{"formula": "ScSnSbS₄", "sg": "I4̄m2, #119", "xc": "PET-MAD-S 1.6 (machine-learned potential)", "V/N [A^3/atom]": 23.4}
{"formula": "NiPt₂Ru", "sg": "P4/mmm, #123", "case": "-3.6% [110] uniaxial strain", "xc": "PET-OMAD-S (machine-learned potential)", "min. optical phonon freq. at Γ (imag. as negative) [cm-1]": 102.9}
{"formula": "Pt2GeSi", "sg": "Pmc21", "xc": "r2SCAN", "V/N [A^3/atom]": 15.8}
{"formula": "GaSc₂PAs₂", "sg": "P6̄m2, #187", "xc": "WC", "electronic DOS in a window of about ±0.2 eV centered on the Fermi energy [states/eV per atom]": 0.336}
{"formula": "SnPdCoAg", "sg": "Pm, #6", "xc": "PET-OMat-S (machine-learned potential)", "remark": "without LO-TO splitting", "highest phonon wavenumber at q = 0 (without LO–TO splitting) [cm-1]": 199}
{"formula": "Sn₂ZnCuO₆", "sg": "R3, #146", "xc": "r2SCAN", "density of states at the Fermi level [states/eV per atom]": 0.501, "spin polarization ratio near the Fermi energy [%]": -100, "largest local magnetic moment (spin contribution) [μ_B]": 0.683}
{"formula": "ScSbSeTe₂", "case": "2D sheet", "xc": "r2SCAN", "remark": "doubtful: it includes the strain energy of another functional's geometry", "E_form [eV/atom]": -0.84}
{"formula": "MoNbSe4", "sg": "P-6m2", "xc": "PBE+D3(BJ)", "electronic DOS in a window of about ±0.2 eV centered on the Fermi energy [states/eV per atom]": 0.468}
{"formula": "tetragonal tungsten disilicide", "case": "(001) biaxial strain, ε = -0.8%", "xc": "PBE", "remark": "without LO-TO splitting", "highest phonon wavenumber at q = 0 (without LO–TO splitting) [cm-1]": 435, "experimental value": "WSi2 (I4/mmm): highest zone-centre phonon 450 cm⁻¹ (film, Raman scattering)"}
{"formula": "V₃HfO₈", "sg": "Pm, #6", "xc": "r2SCAN", "E_form [eV/atom]": -2.81}
{"formula": "ordered Hf₀.₅Ti₀.₅O₂", "sg": "Cm, #8", "case": "+2% [010] uniaxial strain", "xc": "PBE", "longest center-to-vertex distance in the O coordination polyhedron [Å]": 2.358, "average transverse strain [%]": -0.520}
{"formula": "Y2O2Te", "sg": "I4/mmm", "case": "-1% biaxial strain in the (001) plane", "xc": "PBEsol", "conduction-band effective mass [mₑ]": 2.02}